At the DFT (PBE) level, MgPt4In4 in R-3m (wavelength: 633, thickness: 10) shows a chroma in the L*a*b* color space of 14, an integrated solar absorptance A_sol of an optically flat surface of 32 %, a luminous transmittance T_lum at a film thickness of 10 nm of 39 % and a width of the photon-energy interval showing hyperbolic behaviour of 0.00 eV. According to r2SCAN meta-GGA, tetragonal MgSr₂TeO₆ has a cell volume per atom of 12.4 Å³/atom. According to r²SCAN with independent particles and HSE06's gap, at 589 nm, SrZn3ZrN4 in P42/m has a birefringence Δn at 589 nm for a photon energy below the direct gap of 0.092 and a real part of the refractive index at 589 nm (provided the direct gap exceeds the photon energy) of 2.63. According to HSE06 hybrid DFT, Ta₂Bi₂PbO₉ in Fmm2 has a calculated E_gap of 3.82 eV. According to r2SCAN meta-GGA, SrPdSi in P213 has a r2SCAN resistivity of a square wire of width 8 nm at 300 K of 67.7 μΩ·cm. At the r²SCAN, for the best-conducting or the mean polarisation level, Al₂MgSr in Cmcm shows an energy of the lowest-lying plasmon mode for the most conducting or the mean polarization of 11.41 eV. At the DD-r²SCANH with spin-orbit coupling level, YSI in Pmmn shows a calculated E_gap of 4.15 eV. According to r2SCAN meta-GGA, LaAcO2Te in P4/mmm has a crystallographic density Dx of 7.40 g/cm3, a decomposition energy ΔEd (compound minus competing phases) of 5 meV/atom and an E_coh of 6.37 eV atom⁻¹. At the r²SCAN+rVV10 level, Zr2CTe2 in R-3m shows a total magnetic moment per atom of 0.00 Bohr magnetons per atom. At the DFT (PBE) level, NaPtIn2 in Fm-3m shows an E_f of -0.31 eV atom⁻¹. At the r2SCAN meta-GGA level, orthorhombic ScLaO₃ (remark: without LO-TO splitting) shows a highest optical phonon frequency at Γ of 669 cm-1. According to r2SCAN meta-GGA, Al₃Li in I4/mmm has an integrated solar absorptance A_sol of an optically flat surface of 20 %, a −ε′/ε″ (300 nm) of 2.91, an optical reflectivity at a wavelength of 300 nm of 84 %, a visible light transmittance of a film 10 nm thick of 9 % and an absolute reflectance anisotropy between polarizations at 300 nm of 0 points. According to r2SCAN meta-GGA, IrOsFe₂ in Fm3̄m has a cell volume per atom of 13.2 Å³/atom. At the r²SCAN+rVV10 level, Y2HgZn3 in P6/mmm shows a crystallographic density Dx of 7.71 g/cm3, a decomposition energy ΔEd (compound minus competing phases) of 8 meV/atom, an E_coh of 2.89 eV atom⁻¹ and a D(EF) of 0.51 per eV per atom. At the r2SCAN meta-GGA level, CsZrO₅H₅ in Cm shows an E_f of -1.81 eV atom⁻¹. According to r²SCAN+rVV10, gamma-PdCl₂ in P2₁/c has an electron density-of-states effective mass of 1.16 m₀, a m*e along the lightest axis of 0.44 m₀, a maximum directional electron effective mass of 1.22 m₀, a splitting between the lowest and next conduction bands at the conduction band minimum of 0.48 eV, a m*_DOS,h of 1.66 m₀ and a smallest principal effective mass of holes of 1.13 m₀. At the r2SCAN meta-GGA level, B2 FeTi shows a cell volume per atom of 12.7 Å³/atom. As measured, it has a volume of 13.18 Å³/atom (diffraction). According to r2SCAN meta-GGA, LaOs2Si2 in I4/mmm (wavelength: 633, thickness: 10) has a smallest eigenvalue of the plasma frequency tensor of 3.47 eV, an optical reflectivity at a wavelength of 633 nm of 35 %, a −ε′/ε″ (633 nm) of 0.00, a lightness in CIE L*a*b* colour space of 68, a red–green coordinate a* of -4 and a colour coordinate b* of -1. At the r²SCAN+rVV10 level, ZnCN2 in R-3m shows a crystallographic density Dx of 4.18 g/cm3 and an E_coh of 4.88 eV atom⁻¹. According to r2SCAN meta-GGA, KCaLu(CN2)F4 in Pnma has a cell volume per atom of 16.8 Å³/atom. According to Boltzmann equation in PET-MAD (on a structure that the potential relaxed and DFT didn't), La2GaRhO6 in R-3 (temperature: 300) has a Λ50 at 300 K (phonon BTE, MLIP) of 1.2 nm. At the HSE06 hybrid DFT level, CaBaCl₈ in P2/m shows a calculated E_gap of 3.71 eV. According to r2SCAN meta-GGA, Zn₃SiO₅ in R3m has an E_f of -1.97 eV atom⁻¹. According to r2SCAN meta-GGA, Ba2TiSi2O8 in P4bm has an ion-clamped dielectric constant (r²SCAN) of 3.16.